First-principles data

In3Zn2, (100)-oriented film, approximately 11 Å thick, with Ga on the outermost In sites by GGA-PBEsol → work function φ 4.30 eV
Al2NbNi [P4/mmm] by r²SCAN → average volume per atom 14.1 Å^3/atom
Cu4P3Se4 [P-1], S substituting for P (site 2 of 3), 1 in 12 by HSE (remark: doubtful) → computed width of the largest electronic gap close to EF 1.063 eV
dolomite-type B2BaO6Sn, point defect Nb_Sn, sublattice concentration 1/4 by r²SCAN → net μ_spin per cell 0.999 Bohr magnetons, largest on-site spin moment 0.775 Bohr magnetons
LaRh6Se8 [R-3], point defect B_Se (3-fold site), sublattice concentration 1/16 by GGA-PBEsol → substitutional energy 2.02 eV
Ir2RhVY2 [C2/m] by r²SCAN → average volume per atom 17.7 Å^3/atom
3R-WS2 [R3m] by MACE-MPA-0+D3(BJ) (machine-learned potential) → average volume per atom 17.7 Å^3/atom; vs expt.: volume = 17.74 Å³/atom (diffraction)
GeN16Si6Sn5 [P1] by GGA-PBEsol → average volume per atom 13.0 Å^3/atom
CoSiTa4 [I422], (100) facet, film thickness 6.1 Å by r²SCAN → work function φ 3.53 eV
AgLa2Ni [P2_1/m], neutral point defect Ag_La (next to 3 Ag and 4 Ni), supercell size: 32 atoms, reference: pure elements by vdW-DF2 (remark: doubtful: it includes the strain energy of another functional's geometry) → formation energy 0.40 eV
Cu5Ru [C2/m], neutral point defect V_Ru, supercell size: 30 atoms by GGA-PBEsol → density of states N(E) averaged over approximately EF ± 0.4 eV 0.587 states/eV per atom
Sc5GaTe4 [I4/m] by MACE-MPA-0 (machine-learned potential) → isotropic shear modulus μ (Hill approximation) 38.28 GPa, aggregate Young's modulus Y (VRH) 94.77 GPa, C11 122.0 GPa, C12 33.23 GPa, C13 19.57 GPa, C33 154.6 GPa
Al2PAs, (110) film, about 8 Å thick, with N for the outermost As by HISS+SOC → computed bandgap energy 2.23 eV
Co5NiAl6 [Immm] by HISS → magnetic moment 0.48 μB/atom
Pt5Sc2Zn [Pbam] by MACE-MPA-0 (machine-learned potential) → B0 189 GPa
FeMn3 [I4/mmm], (100) facet, film thickness 3.5 Å by GGA-PBEsol (remark: doubtful) → mean nearest-neighbour (NN) spacing 2.386 Å, distance between the top and bottom atomic planes of the slab 4.344 Å, smallest interatomic separation 2.337 Å